Calculated properties

Crystal & Space group & System & Functional & Remark & Theoretical band-gap energy [eV] & experiment \\
\hline
Al2CTe & I-42d & - & ωB97X & - & 5.74 & - \\
tetragonal Ca$_{2}$Sc$_{2}$Si$_{2}$O & I4/mmm & - & PBEsol & - & 0.00 & - \\
tetragonal Ti$_{2}$CuPd$_{5}$ & I4/mmm & (001) in-plane biaxial strain of -3.6%, no out-of-plane cell relaxation & TASK & - & 0.00 & - \\
cubic CsRbV$_{2}$N$_{4}$ & F$\bar{4}$3m & - & HSE12s & - & 1.44 & - \\
rhombohedral CsErS$_{2}$ & R$\bar{3}$m & ε$_{biax}$ = -1.2% in the (0001) plane & PBEsol+SOC & - & 0.00 & - \\
rhombohedral lead metastannate & R3m & - & HSE06 & - & 2.63 & PbSnO3 (Fd-3m): band gap = 2.8 eV (powder, UV-vis diffuse reflectance) \\
BaSe3 & P-421m & - & HSE06 & - & 1.93 & band gap = 1.6 eV (powder, optical absorption edge) \\
rhombohedral GaAl$_{4}$PSb$_{4}$ & R3m & (0001) in-plane biaxial strain of +3%, no out-of-plane cell relaxation & vdW-DF-cx & doubtful: the gap is so narrow that the bands may be crossed or inverted & 0.07 & - \\
rhombohedral Cu$_{2}$SnBr$_{6}$ & R$\bar{3}$ & under 4 GPa pressure & r²SCAN+rVV10 & - & 0.77 & - \\
orthorhombic GaAlBAs$_{3}$ & Imm2 & - & rSCAN & - & 0.98 & - \\
orthorhombic Ca$_{2}$NiP & Amm2 & - & HSE06 & - & 0.00 & - \\
tetragonal Cd$_{2}$ZnSe$_{2}$Te & I$\bar{4}$m2 & - & GW (G₀W₀@r²SCAN) & - & 1.49 & - \\
D019 WIr$_{3}$ & - & - & HSE06 & - & 0.00 & - \\
orthorhombic Li$_{2}$HgSiSe$_{2}$Te$_{2}$ & Fmm2 & - & HSE06 & - & 1.38 & - \\
tetragonal Mg$_{3}$ZnZr$_{4}$Bi$_{4}$ & I4mm & - & HSE06 & - & 0.00 & - \\
AlB2-type niobium diboride & - & +1.2% shear deformation between [11$\bar{2}$0] and [0001] & HSE06 & - & 0.00 & unstrained NbB2 (P6/mmm): band gap = 0 eV (a metal, no gap) \\
orthorhombic AsNO & I2$_{1}$2$_{1}$2$_{1}$ & - & HSE06 & - & 3.91 & - \\
P2OSeS & P1, #1 & on the lattice of As2OSeS & HSE06 & doubtful: two programs disagree under PBEsol & 2.34 & - \\
3R-NbS2 & R3m & - & vdW-DF3-opt2 & - & 0.00 & NbS2 (2H, P63/mmc): band gap = 0 eV (a metal, no gap) \\
tetragonal CaHf$_{2}$Ir$_{2}$ & I4/mmm & keeping the CaNb$_{2}$Ir$_{2}$ lattice & PBEsol & - & 0.00 & - \\
CaPb2SnTe4 & P4/mmm & on the lattice of SrPb2SnTe4 & HSE06 & - & 1.16 & - \\
rhombohedral Sc$_{2}$GaAl$_{2}$N$_{5}$ & R3m & keeping the Sc$_{2}$InAl$_{2}$N$_{5}$ lattice & r²SCAN & - & 1.15 & - \\
tetragonal Sc$_{2}$Ga$_{2}$AlAs$_{5}$ & I$\bar{4}$m2 & - & HSE06 & - & 1.49 & - \\
TiTa4Mo & P-1 & - & WC & - & 0.00 & - \\
hexagonal SrMgAl$_{4}$ & P6/mmm & uniaxial strain ∥ [11$\bar{2}$0]: -2% & PBEsol & - & 0.00 & - \\
GaSH & P1 & - & vdW-DF-cx & - & 2.46 & - \\
Zr3TiO8 & P-43m & +0.8% biaxial strain in the (001) plane & TASK & - & 4.28 & - \\
tetragonal ordered Ga$_{0.2}$Al$_{0.8}$As & I$\bar{4}$m2 & - & PBEsol & - & 1.33 & - \\
rhombohedral Cu$_{2}$NiO$_{2}$ & R$\bar{3}$m & - & r²SCAN & - & 0.00 & - \\
hexagonal ordered Al$_{0.5}$In$_{0.5}$Ni & P6$_{3}$/mmc & - & HSE06 & - & 0.00 & - \\
triclinic Ag$_{4}$Ta$_{2}$AsPO$_{12}$ & P1 & - & evGW0@PBEsol & - & 3.78 & - \\
tetragonal lutetium(III) phosphate & P4/nbm & - & HSE06 & - & 6.52 & LuPO4 (I41/amd): band gap = 8.27 eV (approximate value) \\